Calculated properties

[PBEsol+D3(BJ)] BiSbTe3 (R3m), sheet, 3 layers: E_vac − E_VBM = 4.8 eV
[HSE06@PBE] mercuric telluride, thin film exposing the (110) face, thickness: approx. 12 Å: E_vac − E_VBM = 5.2 eV
[r2SCAN] antifluorite lithium sulphide, (110)-oriented surface, 8.1-Å-thick slab: E_vac − E_VBM = 5.6 eV
[rSCAN] PbBrI (R3m), sheet, 1 layer (remark: doubtful): E_vac − E_VBM = 6.9 eV
[LDA] WSeTe (P63mc), sheet, 2 layers (remark: doubtful): E_vac − E_VBM = 5.8 eV
[r2SCAN] germanium(II) sulfide, neutral missing germanium atom (V_Ge) in a sheet, 32 atoms per supercell (remark: doubtful): E_vac − E_VBM = 5.5 eV
[vdW-DF-cx] rhombohedral PbCdTe2 (No. 160), atomically thin sheet, 1 monolayer (remark: doubtful): E_vac − E_VBM = 5.6 eV
[PBEsol] hexagonal caesium cadmium bromide (No. 194), (10-10)-oriented surface, 6.6-Å-thick slab: E_vac − E_VBM = 5.7 eV
[PW91] 2H-tungsten disulphide, atomically thin sheet, thickness of 3 layers: E_vac − E_VBM = 5.3 eV; vs experiment: WS2 (R3m): ionisation energy = 5.74 eV (film, 1 layer)
[PW91] LiAlBr4 (Cmmm), (100) surface, 12.6 Å film: E_vac − E_VBM = 6.2 eV
[PBE+D3(BJ)] 2H-indium(III) arsenide, (11-20)-oriented surface, 8.7-Å-thick slab: E_vac − E_VBM = 5.0 eV; vs experiment: InAs (F-43m): ionisation energy = 5.3 eV (photoemission threshold)
[optB86b-vdW] PbCdSSe (R3m), (11-20) surface, 6.1 Å film: E_vac − E_VBM = 5.3 eV
[r2SCAN] monoclinic CdMnCl4 (No. 12), atomically thin sheet, thickness of 2 layers: E_vac − E_VBM = 6.8 eV
[PBE+D3] bismuth tribromide, atomically thin sheet: E_vac − E_VBM = 7.2 eV
[LDA] CuI (P3m1), sheet, 3 layers: E_vac − E_VBM = 5.0 eV; vs experiment: CuI (F-43m): ionisation energy = 6 eV (photoemission threshold)
[r2SCAN+rVV10] orthorhombic RuTeSe (No. 31), (010)-oriented surface, 18.5-Å-thick slab: E_vac − E_VBM = 4.8 eV
[PBE] PtSeTe (P3m1), (11-20) surface, 3.9 Å film: E_vac − E_VBM = 4.1 eV
[PBE] orthorhombic perovskite lanthanum gallium oxide, (100)-oriented surface, 5.5-Å-thick slab: E_vac − E_VBM = 5.3 eV
[PBE+D3(BJ)] tetragonal cadmium(II) chloride (No. 115), atomically thin sheet, 1 monolayer: E_vac − E_VBM = 7.9 eV
[HSE06@PBE] 4H-tin(IV) sulfide, atomically thin sheet, thickness of 2 layers: E_vac − E_VBM = 7.3 eV; vs experiment: SnS2 (P-3m1): ionisation energy = 6.44 eV (single crystal, 300 K, slight surface contamination, possible band bending, XPS)
[optB88-vdW] orthorhombic WMoTe4 (No. 51), atomically thin sheet, thickness of 2 layers: E_vac − E_VBM = 4.8 eV
[PBEsol] trigonal Ga3NAs2 (No. 156), (11-20)-oriented surface, 5.6-Å-thick slab: E_vac − E_VBM = 5.1 eV
[PBEsol+D3(BJ)] rhombohedral AlBN2 (No. 160), (11-20)-oriented surface, 7.1-Å-thick slab: E_vac − E_VBM = 4.9 eV
[PBE] Li3AgCl3Br (I4mm), (100) surface, 12.9 Å film: E_vac − E_VBM = 5.8 eV